{"compound": "InGaAsP", "space_group": "R3m", "method": "PBEsol", "second-order elastic constant C44 [GPa]": 31.55, "Poisson's ratio from the Hill-averaged bulk and shear moduli": 0.274, "theoretical Vickers hardness (H_v, empirical model) [GPa]": 5.262, "longitudinal sound velocity v_l (polycrystalline) [km s⁻¹]": 4.724, "shear sound speed (polycrystalline) [km s⁻¹]": 2.636, "θ_D from elastic constants [K]": 302.7}
{"compound": "GaAl5PSb4As", "space_group": "Pm", "system": "+1.5% biaxial strain parallel to (100)", "method": "PET-OMat-S (machine-learned potential)", "V/N [Å3/atom]": 27.8}
{"compound": "SnO2", "space_group": "Pbcn", "system": "at the lattice parameters of TiO2", "method": "r²SCAN+rVV10", "calculated minimum direct band gap [eV]": 3.606, "measured": "SnO2 (Pbcn): band gap 3.74 eV (film, optical transmission)"}
{"compound": "AgBP2S6", "system": "sheet, +0.75% biaxial strain in its plane", "method": "MACE-MPA-0 (machine-learned potential)", "remark": "without LO-TO splitting", "highest optical phonon frequency at Γ [cm^-1]": 633}
{"compound": "KGeI3", "space_group": "R3m", "method": "PBEsol", "V/N [Å3/atom]": 39.5}
{"compound": "HfTiV2Si4", "space_group": "Pmmm", "method": "PET-MAD-S 1.6 (machine-learned potential)", "G_H [GPa]": 41.55, "Young's modulus (Voigt–Reuss–Hill average) [GPa]": 113.2}
{"compound": "ordered PdTe0.5Se1.5", "space_group": "P2_1", "system": "-2.25% biaxial strain parallel to (010)", "method": "MACE-MPA-0 (machine-learned potential)", "total energy per atom referenced to zero strain [meV atom⁻¹]": 5.286, "mean biaxial stress (tension positive) [GPa]": -1.536}
{"compound": "GeTiO4", "space_group": "P312", "system": "on the lattice of GeSiO4", "method": "LAK", "electron effective mass [m_0]": 2.84}
{"compound": "Al", "system": "fcc (A1) input geometry", "method": "EAM (force field)", "bulk modulus K [GPa]": 75, "measured": "bulk modulus 75 GPa (adiabatic)"}
{"compound": "Li2InSn", "space_group": "Fm-3m", "method": "r2SCAN", "remark": "doubtful", "Fermi-surface average of v_F [10⁵ m/s]": 12.09}
{"compound": "MoS2", "system": "two-dimensional crystal, uniaxial strain of +0.5% in the sheet plane, transverse to the shortest primitive vector", "method": "SCAN", "ionisation energy [eV]": 6.16}
{"compound": "LiAsSe2", "space_group": "R-3m", "method": "r2SCAN", "crystallographic density D_x [g/cm3]": 4.842, "mean nearest-neighbour distance [Å]": 2.723, "cell parameter a [Å]": 3.841, "mean distance between the lithium site and the 6 closest atoms [Å]": 2.775}
{"compound": "beta-Si3N4", "system": "+4.5% shear, axes [0001] and [11-20]", "method": "PET-OMAD-S (machine-learned potential)", "total energy per atom referenced to zero strain [meV atom⁻¹]": 5.949, "stress in shear [GPa]": 4.097}
{"compound": "ordered Zr0.5Ti0.5O2", "space_group": "Cmmm", "system": "+2% biaxial strain parallel to (001)", "method": "PBE", "cell parameter a [Å]": 6.842, "unit-cell edge length b [Å]": 6.915, "lattice constant c [Å]": 3.095, "crystallographic density D_x [g/cm3]": 4.606, "mean nearest-neighbour distance [Å]": 2.026, "shortest Ti–X distance (X in the first shell) [Å]": 2.008, "measured": "unstrained Zr0.5Ti0.5O2 (orthorhombic, Pbcn): density 5.15 g/cm³ (theoretical density from unit cell)"}
{"compound": "PbSn3S4", "space_group": "R-3m", "system": "at a pressure of 3 GPa", "method": "PBE", "cell parameter a [Å]": 4.093, "lattice constant c [Å]": 40.11, "crystallographic density D_x [g/cm3]": 5.921, "mean nearest-neighbour distance [Å]": 2.885, "shortest Pb–X distance (X in the first shell) [Å]": 2.944, "longest Pb–neighbour distance in the first coordination sphere [Å]": 2.944}
{"compound": "Ga3NPAs", "space_group": "P3m1", "system": "+1.2% biaxial strain parallel to (11-20)", "method": "PBEsol", "V/N [Å3/atom]": 18.5}